Calculated properties

crystal  symmetry  system  method  mean atomic volume [A^3/atom]  experiment
shandite Ni3Sn2S2  -  -  DFT-r2SCAN  16  volume = 16.19 Å³/atom (diffraction)
antifluorite Li2Te  Fm-3m  at 1.5 GPa  DFT-PBE  22  Li2Te (Fm-3m) at ambient pressure: volume = 22.93 Å³/atom (diffraction)
cubic K3Sb  Fm-3m  -  RPBE  42  volume = 38.29 Å³/atom (diffraction)
trigonal BaAlGeH  No. 156  -  PBE+D3(BJ)  21  volume = 21.32 Å³/atom (300 K, diffraction)